Compound & Symmetry & System & Theory & Result & observed \\
\hline
AlBAsSb & Pmm2, No. 25 & - & r2SCAN & lattice parameter along the a axis 3.810 Å; unit-cell edge length b 3.859 Å; c 5.668 Å; density 4.672 g cm⁻³; average nearest-neighbor distance 2.299 Å; min. As–1NN distance 2.224 Å & - \\
Li4IClBr2 & I-4 & - & PBEsol & lattice parameter along the a axis 5.874 Å; c 11.58 Å; density 2.909 g cm⁻³; average nearest-neighbor distance 2.459 Å & - \\
InGa2AlN2As2 & Pm & - & r2SCAN & lattice parameter along the a axis 6.391 Å; unit-cell edge length b 3.565 Å; c 6.402 Å; density 5.503 g cm⁻³; average nearest-neighbor distance 2.133 Å; ∠(a, c) of the conventional cell 108.3 degrees & - \\
CuAu-type copper gallium diselenide & - & - & HSE06 & lattice parameter along the a axis 3.934 Å; c 5.714 Å; density 5.468 g cm⁻³; average nearest-neighbor distance 2.426 Å & CuGaSe2 (chalcopyrite, I-42d): density = 5.56 g/cm³ \\
Mg₂EuAs₂ & P3̄m1, No. 164 & -1.5% biaxial strain in the (0001) plane & PBEsol & lattice parameter along the a axis 4.296 Å; c 7.169 Å; density 5.077 g cm⁻³; average nearest-neighbor distance 2.708 Å; min. As–1NN distance 2.619 Å; distance from arsenic to the furthest atom in its first coordination sphere 2.736 Å & unstrained Mg2EuAs2 (P-3m1): a = 4.393, c = 7.321 Å (X-ray diffraction) \\
Zr₂S & P6₃/mmc, No. 194 & -0.75% uniaxial strain along [0001] & r2SCAN & lattice parameter along the a axis 3.454 Å; c 11.83 Å; density 5.827 g cm⁻³; average nearest-neighbor distance 2.647 Å; min. Zr–1NN distance 2.647 Å; distance from zirconium to the furthest atom in its first coordination sphere 2.647 Å & - \\
BaAuSn & P6̄m2, No. 187 & - & r2SCAN & lattice parameter along the a axis 4.827 Å; c 4.670 Å; density 7.984 g cm⁻³; average nearest-neighbor distance 3.070 Å & - \\
Ba₂CaTe₃ & P3̄m1, No. 164 & - & r2SCAN & lattice parameter along the a axis 4.830 Å; c 11.88 Å; density 4.827 g cm⁻³; average nearest-neighbor distance 3.386 Å & - \\